Calculated properties

Task: estimate the DFT (PBEsol) result for TlCs₂Cl₅ [I4mm, No. 107].
Answer: bulk modulus 10 GPa

Q: What does DFT (PBEsol) give for HgCu₂GeS₂Te₂ [C2, No. 5]?
A: The calculated band gap is 0.00 eV.

Q: What does PBEsol+SOC give for BaN6 [P21/m] (remark: doubtful: it includes the strain energy of another functional's geometry)?
A: The formation energy is -0.30 eV per atom.
Measurements on BaN6 (P21/m) find a formation enthalpy of -22 kJ/mol.

Q: What does PET-MAD-S 1.6 (machine-learned potential) give for MgSnF6 [R-3]?
A: The volume is 13.2 Å³ per atom.

Q: What does PET-OMat-S (machine-learned potential) give for SnPb3STeSe2 [Pmm2]?
A: The highest zone-centre vibration of the computed cell is 174.8 cm⁻¹ and the energy of mixing from SnPb3STe3 and SnPb3SSe3 in the Pmm2 structure is 9.128 meV/atom.

Q: What does DFT (PBEsol) give for C₃Si₅ [R3m, No. 160]?
A: The volume is 11.9 Å³ per atom.

Task: estimate the DFT (PBEsol) result for Ga₂Zn₂LuSr [P-3m1, No. 164].
Answer: density of states within about 0.2 eV of the Fermi level 0.404 states/eV per atom, shear modulus (Hill average) 43.35 GPa, Young's modulus (Hill average) 104.7 GPa, elastic constant C11 149.1 GPa, elastic constant C12 28.82 GPa and elastic constant C13 29.07 GPa

Task: estimate the MACE-MPA-0 (machine-learned potential) result for two-layer pseudowollastonite (CaSiO3) [C2/c] (-1% biaxial strain in the (001) plane).
Answer: volume 13.6 Å³ per atom
In the lab, unstrained CaSiO3 (C2/c) shows a volume of 13.27 Å³/atom (diffraction).

Task: estimate the DFT-LDA result for Zn₄Ca₂S₂TeSe₃ [C2, No. 5].
Answer: electron effective mass 0.15 electron masses

Task: estimate the B1WC result for AsAt₃ [R-3, No. 148].
Answer: calculated smallest direct gap 2.523 eV

Q: What does HSE06 hybrid DFT give for AgSr₂As [R-3m, No. 166]?
A: The electron effective mass is 0.24 electron masses.

Q: What does DFT-LDA give for Rb2KTcO4 [I-4] (remark: doubtful)?
A: The hole mass (harmonic mean over directions) is 5.372 m_e.

Q: What does r2SCAN meta-GGA give for Cs2H2FCl3 [Fmm2] (-1.2% uniaxial strain along [100])?
A: The calculated band gap is 5.53 eV.

Q: What does DFT (PBEsol) give for GaPdBa [P4/nmm, No. 129] (remark: without LO-TO splitting)?
A: The highest zone-center phonon is 183 cm⁻¹.

Q: What does TM give for Zn₂AgAu₂Sr [C2/m, No. 12]?
A: The density of states within about 0.4 eV of the Fermi level is 0.375 states/eV per atom.

Task: estimate the DFT (PBEsol) result for Rh₂FeNb₃ [P4/mmm, No. 123].
Answer: density 10.09 g/cm³, mean distance to the nearest neighbour 2.690 Å, lattice constant a 2.851 Å, lattice constant c 10.94 Å and mean distance from the Nb site to its first shell of neighbours 2.842 Å